Calculated properties

Compound & Symmetry & Case & Functional & Remark & Computed lowest direct bandgap [eV] & observed \\
\hline
MoSeTe & - & two-dimensional structure & DFT-HSE06 & doubtful: the gap is so narrow that the bands may be crossed or inverted & 0.261 & - \\
Zn2GaAl3O8 & Cm & - & SCAN & - & 2.853 & - \\
trigonal Zn₅Cd₂MgTe₈ & P3m1, No. 156 & - & HSEsol & - & 1.604 & - \\
matlockite-type BaFBr & P4/nmm & - & HSE06@PBE & - & 6.067 & band gap 8.3 eV (excitation spectrum threshold) \\
2H-tungsten telluride & P6₃/mmc, No. 194 & - & DFT-HSE06 & - & 1.492 & - \\
cubic sodium tantalum oxide & - & - & DFT-PBE & - & 3.072 & NaTaO3 (orthorhombic, Pnma): band gap 4.1 eV (direct) \\
monoclinic GeSi₂ & Cm, No. 8 & uniaxial strain ε = +1.5% along [001] & DFT (LDA) & - & 0.431 & - \\
MoWS2Se2 & P3m1 & - & DFT (LDA) & - & 1.524 & MoWS2Se2 (alloy, P63/mmc): optical gap 1.74 eV (nanostructure, UV-Vis absorbance) \\